Simulation summary

Crystal & Space group & Case & measured & Theory & Remark & Average volume per atom [Å^3/atom] \\
\hline
SrAg4PbO4 & C2 & - & - & DFT (PBE) & - & 19.1 \\
hexagonal Pb$_{6}$S$_{5}$Se & P$\bar{6}$m2 & - & - & PET-MAD-S 1.6 (machine-learned potential) & - & 33.1 \\
rhombohedral cadmium chloride & R$\bar{3}$m & - & volume = 24.94 Å³/atom (diffraction) & DFT-LDA & - & 23.1 \\
alpha-silver(II) fluoride & - & +1% biaxial strain in the (001) plane & unstrained AgF2 (Pbca): volume = 13.80 Å³/atom (diffraction) & rev-vdW-DF2 & - & 14.2 \\
rhombohedral AuBiSSe & R3m & - & - & PW91 & - & 23.6 \\
monoclinic Ge$_{2}$Bi$_{2}$Te$_{5}$ & Cm & - & - & DFT (PBEsol) & - & 31.3 \\
trigonal ordered WSe$_{1.75}$Te$_{0.25}$ & P3m1 & +3% biaxial strain in the (0001) plane & - & PBE+D3(BJ) & - & 21.4 \\
rhombohedral ordered In$_{0.8}$Al$_{0.2}$As & R3m & - & - & PET-OMAD-S+D3(BJ) (machine-learned potential) & - & 26.3 \\
α-magnesium sulfate & - & - & volume = 11.03 Å³/atom (300 K, diffraction) & SevenNet-0 (machine-learned potential) & - & 12.4 \\
orthorhombic AlMo & Cmmm & - & - & r2SCAN meta-GGA & - & 15.1 \\
cubic Pb$_{2}$TiSnO$_{6}$ & Fm$\bar{3}$m & +1% uniaxial strain along [001] & - & CHGNet 0.3.0 (machine-learned potential) & - & 13.3 \\
tetragonal dimolybdenum boride & - & - & volume = 12.15 Å³/atom (diffraction) & SevenNet-l3i5 (machine-learned potential) & - & 12.3 \\
tetragonal HfMoO$_{5}$ & I4mm & - & - & DFT (PBEsol) & - & 19.0 \\
Cs3AuS & P63/mmc & - & - & SevenNet-l3i5 (machine-learned potential) & doubtful: it relaxed to a cell whose proportions differ from the given one's by over 8% & 54.0 \\
monoclinic TaW$_{5}$Mo$_{2}$ & Pm & -1% biaxial strain in the (010) plane & - & MACE-MPA-0 (machine-learned potential) & - & 16.1 \\
orthorhombic TiW$_{2}$NbSi$_{4}$ & Pmm2 & - & - & DFT-LDA & - & 14.6 \\
tetragonal ordered CoGe$_{0.5}$Si$_{0.5}$ & P4/mmm & - & - & DFT (PBE) & - & 11.7 \\
orthorhombic ordered Hf$_{0.5}$Ti$_{0.5}$Ga$_{2}$ & Pmmm & - & - & PET-OMat-S (machine-learned potential) & - & 17.1 \\
tetragonal ordered YSc$_{0.5}$In$_{0.5}$N$_{2}$ & I4/mmm & +1% biaxial strain in the (110) plane & - & DFT (PBE) & - & 13.8 \\
orthorhombic Mn$_{3}$AgZn$_{4}$ & Cmmm & - & - & WC & - & 13.5 \\
monoclinic Fe$_{2}$Co$_{2}$Pd$_{3}$Ni & P2/m & +1.6% biaxial strain in the (001) plane & - & EAM (force field) & - & 13.0 \\
orthorhombic ordered Ge$_{0.5}$Si$_{0.5}$O$_{2}$ & Cmmm & -0.8% biaxial strain in the (001) plane & - & r2SCAN meta-GGA & - & 8.5 \\
HfTiV2O8 & Cmm2 & -1.2% uniaxial strain along [100] & - & MACE-MPA-0 (machine-learned potential) & - & 11.0 \\
NaVSe2 & R-3m & - & - & DFT-LDA & - & 19.7 \\